DFT results

Task: estimate the HSE06@PBE result for ilmenite-type zinc metagermanate in R-3, rhombohedral.
Answer: computed bandgap energy 4.27 eV

Q: What does PET-OMAD-S (machine-learned potential) give for Cd4ZnSe4S in Cm?
A: The S-wave velocity of the polycrystalline material is 1.783 km/s and the elastic Debye temperature θD is 201.3 K.

Q: What does HSE06@PBE give for the tetragonal rutile stannic oxide(100) surface (film 9.5 angstroms in thickness)?
A: The computed bandgap energy is 3.08 eV.
As measured, bulk SnO2 (tetragonal, P42/mnm) has a band gap of 3.6 eV.

Task: estimate the HSEsol result for the (110) face of NaLaO2 (sodium lanthanum oxide) in I4_1/amd, tetragonal (film 5.1 angstroms in thickness).
Answer: computed min. direct gap 2.313 eV

Task: estimate the rev-vdW-DF2 result for the (100) face of iridium platinum germanide (IrPtGe2) in Pmn2_1, orthorhombic (film 7.4 angstroms in thickness) (remark: doubtful: it includes the strain energy of another functional's geometry).
Answer: specific surface energy 1.71 J/m2

Q: What does PBE give for the ordered Sc0.5In0.5N(100) surface in C2/m, monoclinic (film 13.6 angstroms in thickness)?
A: The ionization potential (IP) is 4.10 eV.

Q: What does AM05 give for a (111)-oriented slab of Co (cobalt metal) (around 8 angstroms thick, outermost cobalt swapped out for iron)?
A: The total magnetic moment per atom is 2.02 μB per atom.

Task: estimate the PBEsol result for AuCu intermetallic in Pmmn, orthorhombic.
Answer: b lattice parameter 3.566 angstrom, ρ_calc 14.87 g/cm3, average nearest-neighbor distance ⟨dNN⟩ 2.617 angstrom and shortest interatomic distance 2.595 angstrom
In experiments on AuCu (tetra-auricupride, P4/mmm), the density is 15.03 g/cm³.

Task: estimate the PBE result for the (111) face of NiTi2 intermetallic in Fm-3m, cubic (film 13.5 angstroms in thickness).
Answer: WF 2.95 eV

Q: What does PBEsol give for NaCl-type gadolinium monosulfide (remark: not the ground state)?
A: The electronic DOS in a window of about ±0.4 eV centered on the Fermi energy is 0.881 states/eV per atom, the spin polarization ratio near the Fermi energy is -58.98 % and the largest on-site spin moment is 6.744 μB.

Q: What does HSE06 give for sulfur-site antimony in a sheet of WSSe (site fraction 1/12) (remark: doubtful)?
A: The electron affinity is 5.00 eV.

Q: What does PBEsol give for Cd3S2Se in P3m1, trigonal?
A: The a-axis lattice constant is 4.182 angstrom and the cell parameter along the c axis is 10.26 angstrom.

Q: What does PBE give for the (10-10) face of ZrN (zirconium mononitride) in P6_3/mmc, hexagonal (film 5.5 angstroms in thickness)?
A: The electronic DOS in a window of about ±0.2 eV centered on the Fermi energy is 0.425 states/eV per atom.

Q: What does PBE+D3 give for GaBAs2 in P-4m2?
A: The computed max. energy gap near EF is 0.356 eV and the computed E_LUMO − E_HOMO is 0.356 eV.

Task: estimate the rVV10 result for a sheet of 2H-WTe2 in P63/mmc (2 layers).
Answer: hole eff. mass (directional harmonic avg.) 0.421 mₑ

Q: What does PBE give for the ordered Ge0.25Si0.75(100) surface in Fmm2, orthorhombic (H-terminated 9.7 Å slab)?
A: The ionization potential (IP) is 4.66 eV.

Task: estimate the PBE+D3(BJ) result for Mo substituting for W (site 4 of 4) in W4S7Te in P3m1 (1 in 12).
Answer: computed max. energy gap near EF 0.393 eV and computed E_LUMO − E_HOMO 0.393 eV

Task: estimate the r2SCAN result for W2MoSi6 in C222.
Answer: volume 13.4 Å^3/atom

Q: What does r2SCAN give for the (11-20) surface of ferroelectric LiNbO3 in R3c (10.4 Å film)?
A: The electron affinity is 3.65 eV.
Experiment gives LiNbO3 (R3c) an electron affinity of 1.5 eV.

Task: estimate the HSE06@PBE result for ordered Ge0.5Si0.5O2 in Pmn2_1, orthorhombic.
Answer: computed bandgap energy 4.88 eV

Task: estimate the HSE06@PBE result for the ordered PbSe0.5Te0.5(11-20) surface in R-3m, rhombohedral (film 9.0 angstroms in thickness).
Answer: computed min. direct gap 1.518 eV
When bulk PbSe0.5Te0.5 (alloy, Fm-3m) is measured, the band gap is 0.3 eV (300 K, optical gap).

Task: estimate the r2SCAN result for TaYBr4Cl4 in P2, monoclinic (remark: doubtful: it includes the strain energy of another functional's geometry).
Answer: formation energy referenced to the P2 phases of YTaCl8 and YTaBr8 -1.979 meV per atom

Q: What does PET-MAD-S 1.6+D3(BJ) (machine-learned potential) give for a freestanding sheet of ordered InSe0.5S0.5 in Pm, monoclinic (1 layer thick)?
A: The formation energy is -0.65 eV per atom.

Q: What does LDA give for GeS (germanium(II) sulfide) in R3m, rhombohedral?
A: The volume is 18.7 Å^3/atom.
Experiment gives GeS (Pnma) a volume of 20.48 Å³/atom (diffraction).